First-principles data

When β-Ga2O3 is calculated with BEEF-vdW, the bulk elastic modulus is 150 GPa. Experiment gives it a bulk modulus of 202 GPa (β). We ran PET-OMat, Reuss's bound at 300 K, on a structure that the potential relaxed and DFT didn't on rock-salt YSb and found that its bulk elastic modulus is 54 GPa. Measurements on it find a bulk modulus of 58 GPa (synchrotron powder X-ray diffraction under pressure). We ran SCAN, Reuss's bound, as under hydrostatic pressure on otavite (CdCO3) and found that its bulk elastic modulus is 100 GPa. As measured, CdCO3 (R-3c) has a bulk modulus of 97 GPa (calcite structure, powder, 300 K, high-pressure energy-dispersive XRD). When cubic SrF2 (space group Fm-3m, No. 225) is calculated with BEEF-vdW, the bulk elastic modulus is 58 GPa. When SrF2 (Fm-3m) is measured, the bulk modulus is 71.3 GPa (fluorite, 295 K, adiabatic, ultrasonic pulse). We ran revPBE on chalcopyrite AgGaSe2 (space group I-42d, No. 122) and found that its bulk elastic modulus is 45 GPa. Measurements on AgGaSe2 (I-42d) find a bulk modulus of 54.8 GPa (chalcopyrite). When hexagonal ReB2 is calculated with revPBE, the bulk elastic modulus is 332 GPa. As measured, it has a bulk modulus of 317 GPa (polycrystal, 300 K, resonant ultrasound spectroscopy). When zinc-blende CdTe (space group F-43m) is calculated with vdW-DF-cx, the bulk elastic modulus is 40 GPa. In experiments on it, the bulk modulus is 42 GPa (cubic ZnS type, mean cation polyhedral modulus, equals crystal's by symmetry). We ran MS2 on AlB2-type MgB2 (space group P6/mmm, No. 191) and found that its bulk elastic modulus is 155 GPa. In experiments on it, the bulk modulus is 151 GPa.